Calculated properties

optB88-vdW run on TaNbS₄, 2D sheet finished: mean in-plane Young's modulus of the sheet = 98.74 N/m
AM05 run on NiAs-type magnesium telluride (101̄0) surface, 18.3 Å film finished: calculated smallest direct gap = 1.363 eV; vs measured: bulk MgTe (F-43m): band gap = 3.67 eV (2 K)
rev-vdW-DF2 run on CdI2-type platinic oxide, 2D sheet, 2 layers finished: hole mass (harmonic mean over directions) = 2.132 m_e
r²SCAN run on In₂AlGaPAs₃ in Pmm2, No. 25 finished: volume = 24.8 Å³/atom
PBE run on L10 CoPt (1 1 0) surface in P4/mmm, No. 123, 7.5 Å film finished: net moment = 1.17 μB/atom
SevenNet-l3i5 (machine-learned potential) run on BiAuO₃ (0 1 0) surface in Ama2, No. 40, 19.8 Å film finished: surface energy = 0.46 J/m2
PBE run on LiC (1 0 0) surface in Immm, No. 71, 10.9 Å film finished: electron affinity = 2.77 eV
rev-vdW-DF2 run on Ge2SSe in P21/m, sheet, 2 layers finished: ionization energy = 4.84 eV; vs measured: Ge2SSe (alloy, Pnma): ionisation energy = 5.6 eV (XPS)